When hexagonal Ta3CN2 in P-6m2 is calculated with PBEsol, the density of states within about 0.4 eV of the Fermi energy is 0.361 states/eV per atom and the configurational energy (P-3m1 ordering taken as zero) is -15.95 meV/atom.
When hexagonal BeLa2Sb2Te in P-6m2 (at 1.5 GPa) is calculated with r2SCAN, the m_e* is 0.55 mₑ.
When rock-salt HfC is calculated with r2SCAN, the volume is 12 Å³ per atom.
We ran r2SCAN on monoclinic NbMo3N4 in C2/m (-1% biaxial strain in the (010) plane) and found that its density of states within about 0.4 eV of the Fermi energy is 0.428 states/eV per atom.
We ran RPBE on orthorhombic FeCoNi2B2 in Fmm2 (-2.4% uniaxial strain along [010]) and found that its density of states within about 0.2 eV of the Fermi energy is 0.890 states/eV per atom, its spin polarization near the Fermi level is -38.14 % and its largest local spin magnetic moment μ_spin is 1.847 μ_B.
We ran LDA on hexagonal NbTaN2 in P-6m2 (on the lattice of HfTaN2) and found that its nearest-neighbor distance averaged over all atoms is 2.205 Å and its mean distance d_avg of the 6 nearest atoms from the Nb site is 2.213 Å.
When rhombohedral LiBiSn2O6 in R3 is calculated with SevenNet-0 (machine-learned potential), the VRH shear modulus G is 52.82 GPa, the VRH-averaged elastic modulus E is 135.6 GPa, the single-crystal elastic constant C11 is 185.5 GPa, the single-crystal elastic constant C12 is 81.49 GPa, the single-crystal elastic constant C13 is 64.49 GPa and the single-crystal elastic constant C33 is 155.7 GPa.
When tetragonal Rb2CsScF6 in I4/m is calculated with SevenNet-l3i5 (machine-learned potential), the lowest optical phonon frequency at Γ (imaginary shown as negative) is -50.15 cm-1.
When rhombohedral InAlNSb in R3m is calculated with PBE, the density of states within about 0.2 eV of the Fermi energy is 0.246 states/eV per atom.
When trigonal Ga2TeSe in P3m1 is calculated with PBEsol (remark: doubtful: the gap is so narrow that the bands may be inverted), the m_e* is 0.06 mₑ.
When monoclinic CuMgS2 in C2/m is calculated with PBEsol, the formation energy from the elements is -0.7 eV atom⁻¹.
When tetragonal Bi2CdS4 in I-42d (at 6 GPa) is calculated with PBE, the calculated lowest direct bandgap is 1.219 eV.
We ran r2SCAN on an atomically thin sheet of TbLaTe6 and found that its density of states within about 0.2 eV of the Fermi energy is 0.227 states/eV per atom, its spin polarization near the Fermi level is -11.70 % and its largest local spin magnetic moment μ_spin is 5.969 μ_B.
When TiCoSb (half-Heusler, F-43m) at ambient pressure is measured, the highest zone-centre phonon is 264 cm⁻¹ (300 K, Raman spectroscopy). When half-Heusler TiCoSb in F-43m (at 2 GPa) is calculated with r2SCAN (remark: without LO-TO splitting), the maximum zone-center phonon frequency (no LO-TO splitting) is 268 cm-1.
We ran PBEsol on rhombohedral TiMo2Ni9 in R3m (+1% uniaxial strain along [0001]) and found that its average transverse strain is -0.237 %.
When orthorhombic ZrMnSi in Pnma (no spin) is calculated with PBE (remark: doubtful: it includes the strain energy of another functional's geometry), the total energy relative to the ferromagnetically initialized calculation is 212.6 meV per Mn atom.
We ran MACE-MPA-0+D3(BJ) (machine-learned potential) on a sheet of WS2 (+2% uniaxial strain in its plane, at right angles to a shortest lattice vector) and found that its lowest optical phonon frequency at Γ (imaginary shown as negative) is 263.4 cm-1.
When trigonal WTiMo2Te8 in P3m1 is calculated with rev-vdW-DF2, the a is 3.572 Å, the length of lattice vector c is 27.97 Å, the density is 7.761 g/cc and the nearest-neighbor distance averaged over all atoms is 2.745 Å.
We ran PBEsol on trigonal InAsO4 in P3121 and found that its m_e* is 0.37 mₑ.
When orthorhombic PbGa2O4 in Ama2 is calculated with PBE (remark: doubtful), the directionally averaged hole effective mass (harmonic mean) is 2.273 mₑ.
We ran HSE03 on orthorhombic HfZrSi2Se8 in Pmm2 (at 7.5 GPa) and found that its calculated bandgap is 0.0 eV.
When hexagonal LuOs3B2 in P6/mmm (-0.8% biaxial strain in the (10-10) plane) is calculated with PBEsol, the density of states within about 0.2 eV of the Fermi energy is 0.491 states/eV per atom, the energy relative to the unstrained structure is 2.437 meV/atom and the mean in-plane stress (negative in compression) is -3.768 GPa.
We ran EAM (force field) on tetragonal FeCo2Ni in P4/mmm and found that its volume is 11 Å³ per atom.
We ran LDA on hexagonal KMg7 in P-6m2 and found that its calculated bandgap is 0.0 eV.